Computed values

| crystal | symmetry | system | experiment | functional | remark | result |
|---|---|---|---|---|---|---|
| Li4SrSe2I2 | P4/mmm | - | - | HSE06@PBE | - | theoretical largest energy gap near the Fermi level 3.100 eV; theoretical ε(lowest unoccupied) − ε(highest occupied) 3.100 eV |
| Ga4AlN3P2 | R3m | - | - | DFT (PBEsol) | - | DOS near EF (about ±0.4 eV) 0.060 states/eV per atom |
| YGaAlN3 | P2_1, no. 4 | (100) face, 5.1 Å film | - | DFT (PBE) | - | electron affinity 1.94 eV |
| ordered Si0.5Ge0.25Sn0.25 | P3m1, no. 156 | (11-20) face, 6.1 Å film, hydrogen-capped | - | DFT (PBE) | - | theoretical minimum direct band gap 2.029 eV |
| YZnAsO | P4/nmm | neutral Y-on-Zn antisite, 32-atom cell | undoped YZnAsO (P4/nmm): band gap = 1.9 eV (optical) | DFT (PBE) | - | theoretical largest energy gap near the Fermi level 0.988 eV; theoretical ε(lowest unoccupied) − ε(highest occupied) 0.000 eV |
| Ti2Se2STe | P3m1 | - | - | PBE+D3(BJ) | - | ΔHf -0.96 eV/atom |
| Tl3Br2I | P-6m2, no. 187 | (11-20) face, 6.8 Å film | - | DFT (PBEsol) | - | average distance from each atom to its closest neighbor 3.121 angstrom; film thickness t from the outermost nuclear positions 4.550 angstrom; shortest interatomic distance 2.970 angstrom |
| Na3AgO | R-3m | Cd substituting for Ag, 1 in 7 | - | PET-OMat-S+D3(BJ) (machine-learned potential) | - | substitution energy 0.02 eV |
| PtCu4 | Immm | - | - | MACE-MPA-0 (machine-learned potential) | without LO-TO splitting | ω_max(Γ) 218 cm^-1 |
| MgCdZnO3 | P3m1, no. 156 | (11-20) face, 6.2 Å film | - | DFT (PBEsol) | - | ionization potential 5.24 eV |
| CaH2 | Fm-3m, no. 225 | - | - | HSE06 hybrid DFT | - | theoretical bandgap 1.02 eV |
| Al3P2As | Imm2, no. 44 | (010) face, 5.9 Å film | - | DFT (PBEsol) | doubtful: the gap is so narrow that the bands may be crossed or inverted | theoretical bandgap 0.13 eV |
| NbWMoSi6 | Fmm2 | neutral B interstitial, 27-atom cell | - | r2SCAN meta-GGA | - | DOS near EF (about ±0.4 eV) 0.142 states/eV per atom |
| Sn2ZrPtTe2S2Se4 | - | two-dimensional structure | - | HSE06@PBE | doubtful | ionization potential 5.39 eV |
| WC-type VN | P-6m2, no. 187 | - | VN (cubic, Fm-3m): formation enthalpy = -217 kJ/mol | PET-OMat-S (machine-learned potential) | - | ΔHf -1.23 eV/atom |
| HgZnTe2 | P3m1 | Sb substituting for Te (next to 1 Hg and 3 Zn), 1 in 18 | - | SevenNet-0 (machine-learned potential) | - | substitution energy 0.65 eV |
| β-AlGaO3 | C2/m, no. 12 | - | - | DFT (PBE) | - | cell volume per atom 10.2 A^3/atom |
| Pd2Pt4Ge3 | Amm2, no. 38 | - | - | r2SCAN meta-GGA | doubtful: the cell and its end members may not have kept one structure | mixing enthalpy with respect to P-62m Pt2Ge and P-62m Pd2Ge -42.51 meV atom⁻¹ |
| Cs2SiF6 | Fm-3m, no. 225 | (110) face, 9.4 Å film | - | r2SCAN meta-GGA | - | ionization potential 8.21 eV |
| Li2Mg | Cmcm, no. 63 | Cd incorporated on the Mg sublattice, 1 in 12 | - | DFT (PBE) | - | substitution energy -0.57 eV |
| ordered Ta0.75Nb0.25S2 | P-3m1, no. 164 | - | - | r2SCAN meta-GGA | - | DOS near EF (about ±0.4 eV) 0.463 states/eV per atom |
| ordered MgAl0.5In0.5 | P2/m, no. 10 | neutral Al vacancy, 32-atom cell | - | DFT (PBEsol) | - | DOS near EF (about ±0.4 eV) 0.397 states/eV per atom |
| K4AgAuSb2 | C2/m, no. 12 | neutral Au-on-Ag antisite, 32-atom cell | - | DFT (PBE) | - | theoretical ε(lowest unoccupied) − ε(highest occupied) 1.039 eV |
| ordered In0.25Al0.75N | P3m1, no. 156 | (11-20) face, 8.0 Å film | - | DFT (PBE) | - | ionization potential 5.31 eV |